Computed values

| compound | space group | system | theory | remark | result | lab value |
|---|---|---|---|---|---|---|
| MgAl$_{10}$O$_{16}$ | R3m, rhombohedral | ε = +1.6% along [1-100], all other strain components zero | PET-OMAD-S (machine-learned potential) | - | energy relative to the unstrained structure 2.823 meV per atom; tension-positive uniaxial stress 5.853 GPa | - |
| B1 chromium monocarbide | - | - | LDA | - | total magnetic moment per atom 0.27 Bohr magnetons per atom | - |
| Se (selenium) | C2/c, monoclinic | - | HSE06+D3(BJ) | doubtful: the cell may not be fully relaxed | calculated lowest direct band-gap energy E$_{dir}$ 1.831 eV | Se (P3221): smallest direct gap 1.95 eV (at an unstated temperature) |
| NiRu$_7$ | P-6m2, hexagonal | ε$_{biax}$ = -0.5% in the (10-10) plane | PET-OMAD-S (machine-learned potential) | - | energy relative to the unstrained structure 1.263 meV per atom; avg. in-plane stress (+ = tension) -3.128 GPa | - |
| Ag2Nb2SeS5 | Cm | at 3 GPa | r2SCAN | doubtful: the average over energy may be far from the value at the Fermi level itself, and can even change the other way | electronic density of states near the Fermi level (within about 0.2 eV) 0.452 states/eV per atom | - |
| Al$_5$N$_3$PAs | Imm2, orthorhombic | ε$_{biax}$ = +0.5% in the (010) plane | PET-OMat-S (machine-learned potential) | - | energy relative to the unstrained structure 0.481 meV per atom; avg. in-plane stress (+ = tension) 1.016 GPa | - |
| FeSe$_2$ (iron diselenide) | C2/m, monoclinic | - | r2SCAN | - | density 6.931 g/cc; mean nearest-neighbour distance 2.354 Å; lattice parameter a 17.69 Å; lattice parameter b 3.598 Å; cell parameter along the c axis 4.861 Å; angle between the a and c axes of the conventional cell 96.62 deg | FeSe2 (Pnnm): density 7.134 g/cm³ (300 K) |
| NiCr$_2$SnO$_6$ | R3, rhombohedral | - | SevenNet-0 (machine-learned potential) | - | modulus of rigidity (Hill average) 65.41 GPa; VRH-averaged elastic modulus E 173.8 GPa; stiffness matrix element C11 266.5 GPa; stiffness matrix element C12 143.8 GPa; stiffness matrix element C13 120.1 GPa; stiffness matrix element C33 226.5 GPa | - |
| TiCuSiP | P4/nmm, tetragonal | - | MACE-MPA-0 (machine-learned potential) | - | lowest zone-centre optic mode frequency (negative when imaginary) 99.90 cm-1 | - |
| Mg$_2$NiCd | Fm-3m, cubic | - | HSE06 | - | formation energy per atom -0.07 eV/atom | - |
| TaIr | Pnma, orthorhombic | using the TaCo cell parameters | r2SCAN | - | electronic density of states near the Fermi level (within about 0.2 eV) 0.425 states/eV per atom | - |
| Ag4Ge | P4/nbm | - | r²SCAN+SOC | - | formation energy per atom 0.18 eV/atom | - |
| Nb$_2$V$_3$Mo | R-3m, rhombohedral | ε$_{biax}$ = -2% in the (0001) plane | r²SCAN+SOC | doubtful: the average over energy may be far from the value at the Fermi level itself, and can even change the other way | electronic density of states near the Fermi level (within about 0.2 eV) 0.650 states/eV per atom | - |
| Al (aluminum) | - | under 5 GPa pressure | AM05 | - | electronic density of states near the Fermi level (within about 0.2 eV) 0.372 states/eV per atom; average electron speed at the Fermi level 14.61 10⁵ m/s | - |
| NbTaGe | P4/nmm | - | HSE06 | doubtful: it includes the strain energy of another functional's geometry | formation energy per atom -0.42 eV/atom | - |
| MnCu$_5$Al | P4/mmm, tetragonal | using the MnAu$_5$Al cell parameters | HSE06 | - | total magnetic moment per atom 0.00 Bohr magnetons per atom | - |